formula; symmetry; case; expt.; theory; remark; electron affinity χ [eV]
3R-MoS2; R3m, no. 160; two-dimensional structure, thickness of 4 layers; MoS2 (P63/mmc): electron affinity 4 eV; PBE+D3(BJ); doubtful; 4.42
PbSe; Cmcm, no. 63; two-dimensional structure, number of layers: 1; PbSe (Fm-3m): electron affinity 4.2 eV; rev-vdW-DF2; -; 3.30
GaInS3; Cc, no. 9; (010) surface plane, 13.3 Å slab; -; rSCAN; -; 4.35
MgS; P63mc, no. 186; (10-10) surface plane, 7.0 Å slab; -; DFT (r2SCAN); -; 3.60
AlGa4P5; I-4m2, no. 119; (100) surface plane, 7.7 Å slab; -; DFT (r2SCAN); -; 4.19
SiP2; Pbam; sheet, 3 layers; -; vdW-DF2; -; 4.13
InScYN3; Imm2, no. 44; (010) surface plane, 7.0 Å slab; -; DFT (LDA); -; 3.09
monoclinic Ga2O3; -; (100) surface plane, 11.9 Å slab; electron affinity 4 eV (single crystal, (100) face, photoemission spectroscopy); HSE06@PBE; -; 4.42
monoclinic Ag2CO3; -; (001) surface plane, 14.8 Å slab; -; DFT-PBE; -; 5.50
CsICl2; R-3m, no. 166; (10-10) surface plane, 3.6 Å slab; -; DFT (r2SCAN); -; 3.62
Al2GaPAs2; P3m1, no. 156; (11-20) surface plane, 7.9 Å slab; -; DFT-PBEsol; -; 4.31
PbAl2CaSi; P3m1, no. 156; (11-20) surface plane, 6.5 Å slab; -; DFT-PBE; -; 3.88